Formula; Space group; measured; Functional; Result
PuCe3Rb4Se8; R-3m; -; r2SCAN+rVV10; electron mass (in the ab plane) 11 m_e
BaYBO4; P21/m; -; r2SCAN meta-GGA; "electron mass (at 6° from c) 0.84 m_e; electron mass (along b) 0.85 m_e; electron mass (at 6° from the normal to the bc plane) 3.9 m_e"
C16H12CoN6S2; C2/c; -; r2SCAN+rVV10; electron mass (along c) 13 m_e
Ga2BaO3S; Imm2; -; r2SCAN meta-GGA; "electron mass (along c) 0.36 m_e; electron mass (along b) 0.36 m_e; electron mass (along a) 0.40 m_e"
CaKAsS4; P2_1/m; -; r2SCAN+rVV10; "electron mass (along b) 0.48 m_e; electron mass (at 11° from the normal to the ab plane) 1.6 m_e; electron mass (at 11° from a) 2.0 m_e"
Sr3HoRhO6; R-3c; -; r2SCAN meta-GGA; "electron mass (in the ab plane) 6.4 m_e; electron mass (along c) 4.1 m_e"
AuRuP2O8; P-1; -; r2SCAN meta-GGA; "electron mass (at 4° from b) 0.93 m_e; electron mass (at 14° from [1−11]) 12 m_e; electron mass (at 20° from [10−1]) 32 m_e"
IrAgF7; Pnma; -; r2SCAN meta-GGA; "electron mass (along a) 0.57 m_e; electron mass (along c) 0.67 m_e; electron mass (along b) 3.0 m_e"
CdRbAsO4; P2_1/m; -; r2SCAN meta-GGA; "electron mass (at 3° from a) 0.37 m_e; electron mass (along b) 0.40 m_e; electron mass (at 3° from the normal to the ab plane) 0.60 m_e"
Np3U2O10; P-1; -; r2SCAN+U; "electron mass (at 22° from [1−10]) 3.1 m_e; electron mass (at 4° from [011]) 6.1 m_e; electron mass (at 18° from [10−1]) 18 m_e"
Cs6H2Br3Cl; C2/m; -; r2SCAN+rVV10; "electron mass (at 2° from the normal to the ab plane) 1.1 m_e; electron mass (across that direction) 0.70 m_e"
C15H19ClO3; P-1; -; r2SCAN+rVV10; "electron mass (at 2° from a) 4.7 m_e; electron mass (at 12° from [01−1]) 47 m_e"
CaPb2B2O6; C2/m; -; r2SCAN meta-GGA; "electron mass (at 6° from the normal to the bc plane) 0.33 m_e; electron mass (at 6° from c) 0.62 m_e; electron mass (along b) 0.68 m_e"
C10H24BrN2NaO5; C2; -; r2SCAN+rVV10; "electron mass (along a) 3.2 m_e; electron mass (along b) 6.3 m_e; electron mass (normal to the ab plane) 17 m_e"
UPr2Se5; Pnma; -; r2SCAN+rVV10; "electron mass (along b) 0.95 m_e; electron mass (along a) 1.5 m_e; electron mass (along c) 2.1 m_e"
CoCs3Br5; I4/mcm; -; r2SCAN+U+rVV10; "electron mass (in the ab plane) 47 m_e; electron mass (along c) 7.5 m_e"
SrTiO3 (STO); P4mm; "SrTiO3 (Pm-3m): electron mass 1.5 mₑ (a cyclotron mass, at a low temperature, by quantum oscillations, on electron-doped single crystals); SrTiO3 (phase not stated): electron mass 5.1 m_e (7.5e+19 carriers per cm³, 4.2 K, density-of-states, all ellipsoids, n-type hydrogen-reduced, magnetic susceptibility)"; r2SCAN meta-GGA; "electron mass (in the ab plane) 0.47 m_e; electron mass (along c) 5.6 m_e"
Bi2DyO4I; P4/mmm; -; r2SCAN meta-GGA; "electron mass (in the ab plane) 0.19 m_e; electron mass (along c) 0.48 m_e"
V5Cs3O14; P31m; -; r2SCAN meta-GGA; electron mass (in the ab plane) 1.5 m_e
CeNaSiS4; P2_1/m; -; r2SCAN meta-GGA; electron mass (along a) 21 m_e
Cu2P7; C2/m; -; r2SCAN meta-GGA; "electron mass (at 31° from the normal to the ab plane) 0.55 m_e; electron mass (at 31° from a) 1.2 m_e; electron mass (along b) 1.5 m_e"
CrEr3S6; Pnnm; -; r2SCAN meta-GGA; "electron mass (along c) 0.31 m_e; electron mass (along a) 0.60 m_e; electron mass (along b) 0.64 m_e"
K3Li2PtF9; P-3m1; -; r2SCAN meta-GGA; "electron mass (in the ab plane) 2.9 m_e; electron mass (along c) 21 m_e"
Sr6N3HI2; P-3m1; -; r2SCAN+rVV10; "electron mass (in the ab plane) 0.66 m_e; electron mass (along c) 1.1 m_e"